Simulation summary

- ordered Zr0.75Ti0.25Mn2 in P3m1, no. 156: r2SCAN largest magnetic moment from the spin density integrated over an atomic sphere 3.35 μ_B
- Ag2CuNiF6 in P21/c: r2SCAN+U largest magnetic moment from the spin density integrated over an atomic sphere 1.73 μ_B, avg. spin splitting (VBM − 1 eV to VBM) 0.006 eV, mean spin-splitting energy over the first 1 eV of the unoccupied bands 0.002 eV, total energy of the lowest non-AM ordering minus that of the lowest AM ordering 0.9 meV per magnetic atom
- Y3Co3Cu in Cmcm: r2SCAN largest magnetic moment from the spin density integrated over an atomic sphere 1.47 μ_B, total energy of the lowest non-AM ordering minus that of the lowest AM ordering -104 meV per magnetic atom
- SrCrReO6 in P312: r2SCAN+U largest magnetic moment from the spin density integrated over an atomic sphere 2.37 μ_B
- CuMnTeS in R3m, no. 160: r2SCAN largest magnetic moment from the spin density integrated over an atomic sphere 4.09 μ_B
- NaRuBr6 in P42/m, no. 84: r2SCAN+rVV10 largest magnetic moment from the spin density integrated over an atomic sphere 1.82 μ_B, total energy of the lowest non-AM ordering minus that of the lowest AM ordering -29 meV per magnetic atom
- Hf2TiSe4 in C2/m, no. 12: r2SCAN largest magnetic moment from the spin density integrated over an atomic sphere 1.14 μ_B
- LaCu2PuO2Te2 in P4mm, no. 99: r2SCAN largest magnetic moment from the spin density integrated over an atomic sphere 4.36 μ_B
- ZnV2O4 in I41/a, no. 88: r2SCAN+U largest magnetic moment from the spin density integrated over an atomic sphere 1.50 μ_B, total energy of the lowest non-AM ordering minus that of the lowest AM ordering -2.7 meV per magnetic atom [experimental value: ZnV2O4 (phase not stated): ordered moment = 0.8 μB (for V, 4.2 K)]
- EuAg2SiSe4 in I222, no. 23: r2SCAN+rVV10 largest magnetic moment from the spin density integrated over an atomic sphere 6.91 μ_B
- Cr2RuRh in Pmmn, no. 59: r2SCAN largest magnetic moment from the spin density integrated over an atomic sphere 2.59 μ_B, total energy of the lowest non-AM ordering minus that of the lowest AM ordering -176 meV per magnetic atom
- CoIr in Pmma, no. 51: r2SCAN largest magnetic moment from the spin density integrated over an atomic sphere 2.00 μ_B
- Ca3CoGa3 in C2/m: r2SCAN largest magnetic moment from the spin density integrated over an atomic sphere 1.56 μ_B
- NaBiMnCl6 in P-31c, no. 163: r2SCAN+U+rVV10 largest magnetic moment from the spin density integrated over an atomic sphere 4.50 μ_B
- MnGa2Se3S in P1, no. 1: r2SCAN largest magnetic moment from the spin density integrated over an atomic sphere 4.22 μ_B
- RbFeO2 in Pbca: r2SCAN+U largest magnetic moment from the spin density integrated over an atomic sphere 3.67 μ_B, total energy of the lowest non-AM ordering minus that of the lowest AM ordering -72 meV per magnetic atom [experimental value: ordered moment = 3.925 μB (for Fe, neutron powder diffraction)]
- Ba3Se in R-3m, no. 166: r2SCAN+rVV10 largest magnetic moment from the spin density integrated over an atomic sphere 0.26 μ_B
- FeInO in P4/mmm, no. 123: r2SCAN+rVV10 largest magnetic moment from the spin density integrated over an atomic sphere 3.34 μ_B
- ThCo2As2 in P4/nmm, no. 129: r2SCAN largest magnetic moment from the spin density integrated over an atomic sphere 1.02 μ_B
- TaCrAl in Amm2, no. 38: r2SCAN largest magnetic moment from the spin density integrated over an atomic sphere 2.46 μ_B
- TiMn2Rh3 in P4/mmm: r2SCAN largest magnetic moment from the spin density integrated over an atomic sphere 3.95 μ_B
- YFeCo3B in P6/mmm, no. 191: r2SCAN largest magnetic moment from the spin density integrated over an atomic sphere 2.94 μ_B, total energy of the lowest non-AM ordering minus that of the lowest AM ordering -149 meV per magnetic atom [experimental value: ordered moment = 1.1 μB (for Fe, 300 K, 6i site, neutron diffraction)]
- Sc6ReO12 in R-3, no. 148: r2SCAN largest magnetic moment from the spin density integrated over an atomic sphere 0.44 μ_B
- USe2Br in Cmcm: r2SCAN+rVV10 largest magnetic moment from the spin density integrated over an atomic sphere 1.53 μ_B